Computed values

HSE06 run on Al₂AsSb (R3m) finished: computed band gap = 1.13 eV
HSE06 run on Heusler ScCo₂Sn, P = 5 GPa finished: computed band gap = 0.00 eV
r²SCAN+SOC run on CaLaRu₂Sn₂ (P4mm), (001) plane strained biaxially by +1.5% finished: computed band gap = 0.00 eV
HSE06 run on BeTe (P4₂/mnm) finished: computed band gap = 2.63 eV; vs lab value: BeTe (zincblende, F-43m): band gap = 2.7 eV